Calculated properties

* Zn3AgKS4 (Cm): DFT-LDA cell volume per atom 20 A^3/atom
* VScO2Br2 (Pmm2): r2SCAN+D3(BJ)-ATM net spin moment 0.3 μB/atom
* Ba2CaWO6 (Fm-3m): HSEsol lowest zone-center optical phonon frequency (negative if imaginary) -89.93 cm^-1
* copper nitride (Pm-3m), +3% uniaxial deformation along [111]: HSE cell volume per atom 14 A^3/atom; vs experiment: unstrained Cu3N (Pm-3m): volume = 13.87 Å³/atom (diffraction)